DFT results

compound, space group, system, method, calculated bandgap [eV], experiment
YSbS3(010), P2_1/m, 10.1 Å thick layer, DFT-HSE06, 2.12, -
BiAs3Se3O4, Amm2, -, r2SCAN+rVV10, 0.22, -
La2Ru2Al, Immm, -, rev-vdW-DF2, 0.00, -
Li3TaO4, C2/m, "(010) surface, 7.6 Å film", DFT-HSE06, 3.52, "bulk Li3TaO4 (alloy, Fm-3m): band gap 4.65 eV"
PbSn2S2Se, Cmc21, -, OFR2, 0.39, -
TaW2Mo, F-43m, "(110) surface, 11.2 Å film", HISS+SOC, 0.00, -
CuHfGe2(100), P4/nmm, 7.5 Å thick layer, DFT (LDA), 0.00, "bulk CuHfGe2 (P4/nmm): band gap 0 eV (a metal, no gap)"
GaLaO3, Imma, -, DFT-HSE06, 5.22, GaLaO3 (Pnma): band gap 4.4 eV
RhCaSiN, P4/nmm, -, HISS+SOC, 0.00, -
hexagonal Y2O3(10-11), P-3m1, 5.5 Å thick layer, DFT-PBEsol, 1.29, "bulk Y2O3 (cubic, Ia-3): band gap 5.6 eV"
PdBaS2, Cmcm, -, ωB97X, 5.71, -
CsBC2F8(010), P2_1/m, 11.3 Å thick layer, DFT-PBEsol, 6.06, -
AlRu2P, Cmcm, -, DFT-r2SCAN, 0.00, -
Mo4Rh5Zn, P4/mmm, -, HISS, 0.00, -
NbK2Cl2Br4(001), C2/m, 11.8 Å thick layer, DFT (LDA), 0.00, -
Mo2WTa(010), Imm2, 9.0 Å thick layer, DFT-HSE06, 0.00, -